DFT results

[DFT-PBE] alpha-NbPd3, +1.6% biaxial strain in the (100) plane, other dimensions held: average DOS within approximately ±0.2 eV of the Fermi level = 0.513 states/eV per atom, average electron speed at the Fermi level = 4.320 10⁵ m/s, total energy per atom referenced to zero strain = 9.848 meV atom⁻¹, half-trace of the in-plane stress tensor (compression negative) = 6.254 GPa
[DFT-PBEsol] rock-salt ScBi in Fm-3m: average DOS within approximately ±0.2 eV of the Fermi level = 0.197 states/eV per atom, average electron speed at the Fermi level = 6.478 10⁵ m/s
[DFT-PBE] AuPbO2 in P63/mmc: average DOS within approximately ±0.2 eV of the Fermi level = 0.369 states/eV per atom
[DFT-PBE] NaGaSeTe in P4/mmm: average DOS within approximately ±0.2 eV of the Fermi level = 0.710 states/eV per atom, average electron speed at the Fermi level = 2.862 10⁵ m/s
[DFT-PBEsol] rutile MnO2, -1.5% biaxial strain in the (100) plane: average DOS within approximately ±0.2 eV of the Fermi level = 0.215 states/eV per atom, max. atomic spin moment m_s = 2.397 Bohr magnetons, total energy per atom referenced to zero strain = 2.141 meV atom⁻¹, half-trace of the in-plane stress tensor (compression negative) = -2.756 GPa; vs lab value: unstrained MnO2 (P42/mnm): ordered moment 2.34 μB (for Mn)
[r²SCAN+rVV10] PbSiGe2 in P3m1, -2.25% uniaxial strain along [0001], other dimensions held: average DOS within approximately ±0.2 eV of the Fermi level = 0.091 states/eV per atom
[revPBE] TiTaO4 in I-4m2: average DOS within approximately ±0.2 eV of the Fermi level = 0.695 states/eV per atom, spin polarisation near the Fermi level = 89.86 %, max. atomic spin moment m_s = 0.689 Bohr magnetons
[DFT-r2SCAN] Ti2CGe MAX phase (remark: doubtful): average DOS within approximately ±0.2 eV of the Fermi level = 0.394 states/eV per atom
[DFT-PBE] rock-salt NbC in Fm-3m: average DOS within approximately ±0.2 eV of the Fermi level = 0.372 states/eV per atom, average electron speed at the Fermi level = 8.016 10⁵ m/s
[DFT-r2SCAN] YAu2Tl in Fm-3m: average DOS within approximately ±0.2 eV of the Fermi level = 0.425 states/eV per atom, average electron speed at the Fermi level = 8.901 10⁵ m/s
[DFT-PBEsol] Nb6NiZn in Pm-3: average DOS within approximately ±0.2 eV of the Fermi level = 1.395 states/eV per atom
[revPBE] ZnPbPSb in Pmm2 (remark: doubtful): average DOS within approximately ±0.2 eV of the Fermi level = 0.161 states/eV per atom